Q: What does HSE06 give for Cl at the O position in ZrO2 in Pca2_1 (site 4a at 0.13 0.43 0.36) (remark: further charges may be stable)?
A: The 0–0 transition energy for hole capture starting from charge state 0 is 4.96 eV, the Franck–Condon shift for hole capture at charge 0 is 0.77 eV, the average phonon energy for hole capture in charge state 0 is 68 meV, the lower-bound Huang-Rhys factor for capture of a hole by the defect with charge 0 is 11.3, the classical barrier ΔEb for non-radiative hole capture in the 0 charge state is 5.72 eV and the emission maximum assuming radiative hole capture by a center of charge 0 is 4.19 eV.

Task: estimate the r2SCAN result for pyrochlore Gd2Ti2O7.
Answer: formation energy per atom -3.6 eV/atom
As measured, it has a formation enthalpy of -3823 kJ/mol (high-temperature oxide melt solution calorimetry).

Q: What does r2SCAN+rVV10 give for Al4SbAs3 in P-43m?
A: The formation energy per atom is -0.5 eV/atom.

Q: What does r2SCAN+rVV10 give for the (100) facet of La4GeAsSe2 in P2/m (terminated by half a layer of Se over 2 La)?
A: The outward displacement of the outermost Se atoms relative to the slab centre is -0.21 Å.

Task: estimate the r2SCAN with HSE06 band edges result for a vacant O site in Si2ON2 in Cmc2_1 (remark: further charges may be stable).
Answer: emission linewidth at 300 K for electron capture by the +2 charge state 0.92 eV

Task: estimate the r2SCAN with HSE06 band edges result for Al at the Ti position in Ti3W(PO4)6 in R3 (site 3a at 0 0 0) (remark: further charges may be stable).
Answer: transition level ε(−/0) measured from the VBM 1.24 eV and transition level ε(−/0) measured down from the CBM 2.70 eV

Task: estimate the r2SCAN result for a neutral vacant Ge site in Nd2GeO5 in P2_1/c (Ge-rich).
Answer: defect formation enthalpy ΔHf 8.4 eV

Q: What does HSE06 give for La at the Hf position next to F at the O position in HfZrO4 in Pc (an ordered alloy)?
A: The transition level ε(0/+) measured from the VBM is 0.58 eV, the transition level ε(0/+) measured down from the CBM is 5.00 eV, the transition level ε(−/0) measured from the VBM is 5.25 eV, the transition level ε(−/0) measured down from the CBM is 0.33 eV, the transition level ε(2−/−) measured from the VBM is 5.27 eV and the transition level ε(2−/−) measured down from the CBM is 0.32 eV.

Q: What does r2SCAN with HSE06 band edges give for In on Cu's site in Cu2In2Se3S in C2 (in the growth that favours it most) (remark: further charges may be stable)?
A: The energy of defect formation with the Fermi level at the gap centre is 0.37 eV.

Q: What does r2SCAN with HSE06 band edges give for a vacant As site in B2AsP in P-4m2 (in the growth that favours it most) (remark: further charges may be stable)?
A: The formation energy (charge +2, Fermi level at VBM) is 5.37 eV, the formation energy (charge +1, Fermi level at VBM) is 4.55 eV, the formation energy (charge 0, Fermi level at VBM) is 5.36 eV, the formation energy (charge -1, Fermi level at VBM) is 7.16 eV and the formation energy (charge -2, Fermi level at VBM) is 9.30 eV.

Q: What does r2SCAN+rVV10 with HSE06 band edges give for N on Te's site in BaTe2 in I4/mcm (in the growth that favours it most)?
A: The formation energy (charge 0, Fermi level at VBM) is 4.42 eV and the formation energy (charge -1, Fermi level at VBM) is 4.66 eV.

Task: estimate the r2SCAN result for Te at the P position next to O at the P position in GaP (remark: the host may rearrange around O_P–Te_P(0)).
Answer: binding energy of the complex (O_P′ + Te_P^{•} -> (O_P–Te_P)^{×}, positive means attraction) 1.02 eV

Q: What does r2SCAN with HSE06 band edges give for K at the Ba position in Ba2Mg3F10 in C2/m (site 4i at 0.11 0 0.72) (remark: further charges may be stable)?
A: The number of unpaired electrons (q = 0) is 1 and the number of unpaired electrons (q = -1) is 0.00.

Task: estimate the r2SCAN+rVV10 with HSE06 band edges result for the Te self-interstitial in HgBeTe2 in I-42d.
Answer: emission linewidth at 300 K for electron capture by the +1 charge state 0.27 eV

Task: estimate the r2SCAN result for Cu_i migration in orthorhombic YF3 (q = +1).
Answer: E_mig along [0 1 0] 0.71 eV and 3D migration energy Em (upper bound) 1.03 eV

Q: What does r2SCAN give for a dilute Bi impurity in Ti2AlN MAX phase (remark: it replaces Al)?
A: The heat of solution ΔH_sol at the solubility limit is 0.30 eV and the volume change of the host lattice is 5.3 Å³ per solute atom.